DFT results

compound	symmetry	case	method	atomic volume [Å³/atom]	observed
HgZr2Mo	P4/mmm	-	GGA-PBEsol	19	-
Ba2SrZn3In9	Fmm2, #42	-	r²SCAN	27	-
PtCo3Ni	R3m, #160	+0.75% uniaxial strain along [010]	GGA-PBEsol	12	-
hexagonal Pd2Ge	-	-	r²SCAN-L	15	-
SnSe	Pm-3m, #221	-	PET-MAD-S 1.6 (machine-learned potential)	25	SnSe (Fm-3m): volume 27.27 Å³/atom (diffraction)
B6P3BiSb2	P3m1, #156	-	LAK	16	-
HfFeNiSi2	I-4m2, #119	-	WC	13	-
1T-TaSe2	P-3m1, #164	-	vdW-DF-C09	22	TaSe2 (P63/mmc): volume 21.67 Å³/atom (diffraction)
ordered SnTaTe0.25Se0.75	I4mm, #107	-1% biaxial strain in the (001) plane	r²SCAN+D3(BJ)	23	-
6H-ZnS	P6_3mc, #186	+2% biaxial strain in the (10-10) plane	vdW-DF	22	unstrained ZnS (10-layer polytype, P63mc): volume 19.76 Å³/atom (diffraction)
Zr4HfCrN6	C2/m, #12	-	r²SCAN	13	-
ordered SnS0.75Te0.25	Amm2, #38	+1.6% biaxial strain in the (100) plane	AM05	27	-